Calculated properties

MACE-MPA-0 (machine-learned potential) run on LuHf2NbO8 (I-4) finished: volume = 11.6 Å³ per atom
MACE-MPA-0+D3(BJ) (machine-learned potential) run on HfSnPt2Se8 (P2/m), -2.4% uniaxial strain along [100] finished: volume = 22.9 Å³ per atom
PBEsol run on SnZr3CGe3 (P3m1) finished: volume = 20.3 Å³ per atom
HSE06+D3(BJ) run on ZnN2F2 (C2/m), at 0.5 GPa finished: volume = 13.8 Å³ per atom
LDA run on Ga5P2AsSb2 (I-4m2) finished: volume = 23.2 Å³ per atom
SCAN+rVV10 run on CdZnS2 (R3m) finished: volume = 22.0 Å³ per atom
r2SCAN+D3(BJ) run on HfRuI6 (P-31m) finished: volume = 36.2 Å³ per atom
r2SCAN run on HfZr2SiO8 (I-42m), at 10 GPa finished: volume = 10.3 Å³ per atom
PBEsol run on Pt3AuZn4 (P4/mmm) finished: volume = 14.3 Å³ per atom
optPBE-vdW run on Y5C (R-3m) finished: volume = 27.9 Å³ per atom
PBEsol run on TiNbGaAl (Pmmm), ε_biax = -1% in the (100) plane finished: volume = 15.6 Å³ per atom
r2SCAN run on ZrPdGeSi (Pmn21) finished: volume = 16.5 Å³ per atom
PET-OMAD-S (machine-learned potential) run on TaTi2Ru3 (P4/mmm) finished: volume = 14.6 Å³ per atom
LDA run on Rb4PbP2 (R-3m) finished: volume = 39.3 Å³ per atom
LDA run on WRh5 (P-62m) finished: volume = 13.5 Å³ per atom
r2SCAN run on Nb5Mo3 (P4/mmm), at 6 GPa finished: volume = 16.5 Å³ per atom
PET-OMat-S (machine-learned potential) run on CoNiGa2Ge2 (P-4m2) finished: volume = 14.7 Å³ per atom
rVV10 run on In2Se5S (P1) finished: volume = 28.8 Å³ per atom
r2SCAN run on actinium oxide (P-3m1), at 4 GPa finished: volume = 17.7 Å³ per atom [experimental value: Ac2O3 (P-3m1) at ambient pressure: volume = 18.16 Å³/atom (diffraction)]
HISS run on Y2GeS (R-3m) finished: volume = 23.6 Å³ per atom
PET-MAD-S 1.6+D3(BJ) (machine-learned potential) run on Na2MgBrClI2 (Immm) finished: volume = 29.8 Å³ per atom
SG4 run on Ti2V2CN (Imm2) finished: volume = 11.8 Å³ per atom
HSE12s run on MgZn2Ge3As6 (C2) finished: volume = 23.3 Å³ per atom
r2SCAN run on Sc3TaO (Pm-3m) finished: volume = 17.3 Å³ per atom
optB88-vdW run on Al2Ga2AsSb3 (Pmm2) finished: volume = 28.3 Å³ per atom
PBEsol run on GaAlP2 (R-3m), ε_biax = +2% in the (0001) plane finished: volume = 21.2 Å³ per atom
BLYP run on cobalt monoboride (Pnma), ε_biax = -3% in the (010) plane finished: volume = 7.8 Å³ per atom [experimental value: unstrained CoB (Pnma): volume = 7.86 Å³/atom (diffraction)]
PET-OMAD-S (machine-learned potential) run on RbMg3ZnPAs2 (Pmm2) finished: volume = 23.7 Å³ per atom
r2SCAN run on Ba3CaSe4 (P4/mmm), [110] axis strained uniaxially by -4.5% finished: volume = 33.3 Å³ per atom
PBEsol run on Rb2AcBiS4 (P2/m), at 6 GPa finished: volume = 26.7 Å³ per atom
HSE06 run on CdPb4S2Se3 (Imm2) finished: volume = 36.1 Å³ per atom
r2SCAN run on GaAlSb2 (R3m), at 4 GPa finished: volume = 27.4 Å³ per atom